Computed values

monoclinic K₂CaHfSe₄ in P2/m
functional: HSE
computed largest gap near E_F: 1.736 eV
computed highest occupied to lowest unoccupied eigenvalue gap: 1.736 eV

monoclinic K₂PbZrTe₄ in P2/m
functional: DD-r²SCANH
computed largest gap near E_F: 0.964 eV
computed highest occupied to lowest unoccupied eigenvalue gap: 0.964 eV

orthorhombic CuAlCl₄ in Pna2₁, bromine dopant on a chlorine site (BrCl) (site 1 of 4), 1 out of 16
functional: r²SCANh
computed largest gap near E_F: 4.077 eV
computed highest occupied to lowest unoccupied eigenvalue gap: 4.077 eV
experimental value: undoped CuAlCl4 (P-42c): optical gap 4.39 eV (powder, diffuse reflectance)

monoclinic Mg₂ZrTiN₄ in P2/m, neutral nitrogen-site vacancy (VN) (next to 3 Mg, 1 Ti and 2 Zr), 48-atom host supercell
functional: mTASK
computed largest gap near E_F: 0.891 eV
computed highest occupied to lowest unoccupied eigenvalue gap: 0.000 eV

monoclinic SrAl₄O₇ in C2/c, nickel dopant on an aluminum site (NiAl) (site 1 of 2), 1 out of 8
functional: HSE
computed largest gap near E_F: 2.888 eV
computed highest occupied to lowest unoccupied eigenvalue gap: 2.888 eV
total spin moment m_s of the cell: 3 μB
highest spin moment of any atom: 2.088 μB
experimental value: SrAl4O7 (C2/c): optical gap 5.11 eV (powder, doped with 15% Dy3+, combustion synthesis, UV absorption)

monoclinic K₂CdPbO₄ in P2/m, neutral interstitial xenon (Xeᵢ), 32-atom host supercell
functional: HSE
computed largest gap near E_F: 2.341 eV
computed highest occupied to lowest unoccupied eigenvalue gap: 2.341 eV

orthorhombic Ca₂Al₂O₅ in Ima2, carbon dopant on an aluminum site (CAl) (4-fold site), 1 out of 8
functional: GGA-PBEsol
remark: doubtful
computed largest gap near E_F: 2.034 eV

orthorhombic Cu₂ZnSiS₂Se₂ in Fmm2
functional: HSE
computed largest gap near E_F: 2.018 eV
computed highest occupied to lowest unoccupied eigenvalue gap: 2.018 eV